DFT results

Pt was studied in AM05, where its density of states within about 0.2 eV of the Fermi level equals 1.750 states/eV per atom, its mean Fermi velocity equals 4.404 10⁵ m/s, its elastic constant C11 equals 367.8 GPa and its elastic constant C12 equals 258.9 GPa. In the lab, it shows a C11 of 347 GPa (cubic, single crystal, 298 K) and a C12 of 250.7 GPa (single crystal, 300 K).
Within PBEsol, NbTaO5 (#26) is found to have a lowest optical phonon at the zone centre (negative if imaginary) of 55.25 cm⁻¹, a mean electronic relative permittivity of 4.240 and a long-wavelength refractive index (mean over directions) of 2.059.
Within PET-OMat-S (machine-learned potential), Cu3Se2Te (P3m1) (+2% biaxial strain in the (0001) plane) is found to have a volume of 22.0 Å³ per atom.
Within PET-OMat-S (machine-learned potential), ordered TaSi1.5Ge1.5C (#160) is found to have a volume of 16.2 Å³ per atom.
Within MS2, NbSiC2 (#156) is found to have a density of states within about 0.4 eV of the Fermi level of 0.231 states/eV per atom.
Within SevenNet-l3i5 (machine-learned potential), BiCrSrCaSe6 (#216) is found to have an energy of formation of -0.65 eV per atom.
BiSb3SeTe5 (#8) was studied in MACE-MPA-0+D3(BJ) (machine-learned potential) (remark: without LO-TO splitting), where its top optical phonon equals 157 cm⁻¹.
Within PBEsol, Mg2GeO2Se2 (Cm) (on the lattice of Mg2GeO2S2) (remark: doubtful: the gap is so narrow that the bands may be crossed or inverted) is found to have a theoretical smallest direct gap of 0.103 eV.
Within PBE, orthorhombic tridymite (SiO2) (C2221) (remark: without LO-TO splitting) is found to have a top optical phonon of 1221 cm⁻¹. In the lab, SiO2 (rutile (stishovite), P42/mnm) shows a highest zone-centre phonon of 967 cm⁻¹ (Raman scattering).
S (#152) was studied in PBEsol+D3, where its theoretical band gap equals 1.65 eV. Measurements on S (Fddd) find a band gap of 2.5 eV.
Within r2SCAN, MnFePt6 (P4/mmm) (+1.5% uniaxial strain along [110]) is found to have a theoretical band gap of 0.00 eV.
CuAl (#156) was studied in PBE, where its density of states within about 0.2 eV of the Fermi level equals 0.322 states/eV per atom, its Drude plasma energy (mean over directions) equals 5.737 eV, its Drude plasma energy (in the basal plane) equals 5.692 eV, its Drude plasma energy (along c) equals 5.825 eV, its resistivity times mean free path, ρλ (mean over directions) equals 13.25 10⁻¹⁶ Ω m² and its resistivity times mean free path, ρλ (in the basal plane) equals 12.51 10⁻¹⁶ Ω m².
ordered Zr0.5Ti0.5Si2 (#12) ((010)-plane biaxial strain: +0.5%) was studied in r2SCAN, where its lattice constant a equals 14.33 Å, its lattice constant b equals 3.605 Å, its lattice constant c equals 7.267 Å, its density equals 4.449 g/cm³, its mean distance to the nearest neighbour equals 2.519 Å and its shortest distance from Si to its first shell of neighbours equals 2.335 Å.
Co2Ir (#140) was studied in PBEsol (remark: doubtful), where its net moment equals 1.17 μB per atom.
SiNbN2 (#141) was studied in LDA, where its density of states within about 0.2 eV of the Fermi level equals 0.435 states/eV per atom.
Within RPBE, Pt2MnGa (Fm-3m) is found to have a net moment of 1.05 μB per atom.
Ti4CN3 (#221) was studied in RPBE, where its volume equals 9.9 Å³ per atom.
HfGeSi2O8 (#119) ((001)-plane biaxial strain: -2%) was studied in LAK, where its hole mass (harmonic mean over directions) equals 1.841 m_e.
Within PBE0@PBE, 10H-ZnS (uniaxially strained by -1.5% along [11-20], zero transverse strain) is found to have a theoretical band gap of 4.10 eV. In experiments on unstrained ZnS (phase not stated), the band gap is 3.7 eV (298 K).
Within PBE, PdCo3Si4 (#146) is found to have a volume of 11.7 Å³ per atom.
AlB2-type VB2 (#191) was studied in PBEsol, where its density of states within about 0.2 eV of the Fermi level equals 0.394 states/eV per atom and its mean Fermi velocity equals 5.038 10⁵ m/s.
Within MACE-MPA-0 (machine-learned potential), PdPt3GeSi3 (#6) (at 16 GPa) is found to have a volume of 14.4 Å³ per atom.
Within PET-OMat-S (machine-learned potential), InSc2YN4 (#119) (uniaxial strain ∥ [110]: +0.8%) is found to have a volume of 12.8 Å³ per atom.
Within PET-OMAD-S (machine-learned potential), ordered Sc0.5Ga0.5N (#156) ((11-20)-plane biaxial strain: -2%) is found to have an energy relative to the unstrained cell of 7.151 meV/atom and a mean in-plane stress, positive in tension of -4.328 GPa.
Within MACE-MPA-0 (machine-learned potential), NaCl-type CuO is found to have a volume of 9.4 Å³ per atom. Experimentally, CuO (C2/c) has a volume of 10.13 Å³/atom (diffraction).
ordered W0.75Mo0.25S0.75Se1.25 (#8) ((100)-plane biaxial strain: +1.6%) was studied in PBE+D3(BJ), where its energy relative to the unstrained cell equals 7.163 meV/atom and its mean in-plane stress, positive in tension equals 3.809 GPa.
Within PET-OMat-S (machine-learned potential), LaCeSb2Te2 (#99) is found to have a bulk modulus of 52 GPa.
A sheet of MoReS4 was studied in PBEsol, where its work function equals 4.52 eV.
wurtzite GaSb (#186) was studied in GW (G₀W₀@PBE), where its theoretical smallest direct gap equals 0.677 eV. In experiments on GaSb (P63mc), the band gap is 0.84 eV (nanostructure, monochromated valence EELS onset).
Within WC, ordered GeZr0.5Ti0.5O3 (#99) (remark: doubtful: it includes the strain energy of another functional's geometry) is found to have an energy of formation of -2.27 eV per atom.
V2O2Se (#109) (at 1.5 GPa) was studied in PBEsol, where its volume equals 13.9 Å³ per atom.
Within PBE0@PBE, Si3Ge5 (P-43m) (+0.5% biaxial strain in the (001) plane) is found to have a theoretical band gap of 1.36 eV.